Calculated properties

compound  space group  case  measured  method  remark  result
monoclinic ScGe<sub>2</sub>Sb<sub>3</sub>Te<sub>8</sub>  Cm, monoclinic  -  -  r2SCAN+rVV10  -  lattice parameter a 27.78 Å; b 4.196 Å; c-axis lattice parameter 7.275 Å; mass density 6.196 g/cm³; mean nearest-neighbour distance 2.915 Å; lattice angle β of the conventional cell 94.78 deg
rhombohedral MgHgS<sub>2</sub>  R-3m, rhombohedral  -  -  PBEsol  -  reciprocal of the direction-averaged inverse hole effective mass 0.965 m_0; elastic stiffness coefficient c<sub>11</sub> 54.40 GPa; elastic stiffness coefficient c<sub>12</sub> 27.01 GPa; elastic stiffness coefficient c<sub>13</sub> 33.40 GPa; elastic stiffness coefficient c<sub>33</sub> 197.0 GPa
orthorhombic CuGeO3  Pmma  C substituting for Ge, 1 in 6  undoped CuGeO3 (orthorhombic chain germanate, Pmma): band gap 3.5 eV (optical absorption)  r2SCAN+D3(BJ)  not the ground state  calculated largest energy gap near the Fermi level 1.010 eV; calculated energy separation between the highest filled and lowest empty states 1.010 eV
hexagonal La<sub>2</sub>PtAs<sub>2</sub>  P6<sub>3</sub>/mmc, hexagonal  (10-10) face, slab thickness = 11.3 Å  -  r2SCAN+D3(BJ)-ATM+SOC  -  WF 3.09 eV
monoclinic Ge<sub>3</sub>SnPb<sub>4</sub>  Cm, monoclinic  -  -  r2SCAN  -  mass density 7.251 g/cm³; mean nearest-neighbour distance 2.663 Å; lattice parameter a 9.124 Å; b 9.004 Å; c-axis lattice parameter 7.927 Å; lattice angle β of the conventional cell 125.0 deg
triclinic Bi<sub>2</sub>Sb<sub>4</sub>Se<sub>4</sub>Te<sub>5</sub>  P1, triclinic  V<sub>Te</sub><sup>×</sup> defect (site 2 of 5), 30-atom simulation cell  -  r2SCAN+D3(BJ)-ATM  -  calculated energy separation between the highest filled and lowest empty states 0.124 eV
ZrTa2WC4  I-4m2  (100) surface, 8.9 Å film  -  HSE06  doubtful: it includes the strain energy of another functional's geometry  γ<sub>surf</sub> 1.52 J m-2
monoclinic Mg<sub>2</sub>Zn<sub>2</sub>S<sub>3</sub>Se  Pm, monoclinic  V<sub>S</sub><sup>×</sup> defect (site 3 of 3), 32-atom simulation cell  -  revPBE0  -  calculated largest energy gap near the Fermi level 3.786 eV; calculated energy separation between the highest filled and lowest empty states 3.786 eV
monoclinic RuFeP<sub>4</sub>  P2/m, monoclinic  -  -  HSE06  -  effective mass of electrons 0.74 m_0
Hf2NbAg  P4/mmm  -  -  SevenNet-l3i5 (machine-learned potential)  doubtful: it relaxed to a cell whose proportions differ from the given one's by over 8%  bulk modulus K 121 GPa
Sc5FeZn4  P4/mmm  -  -  HSE12  -  calculated E<sub>g</sub> 0.00 eV
rhombohedral Hf<sub>2</sub>PSe<sub>2</sub>  R-3m, rhombohedral  nanosheet, number of layers: 2  -  OFR2  doubtful  WF 5.05 eV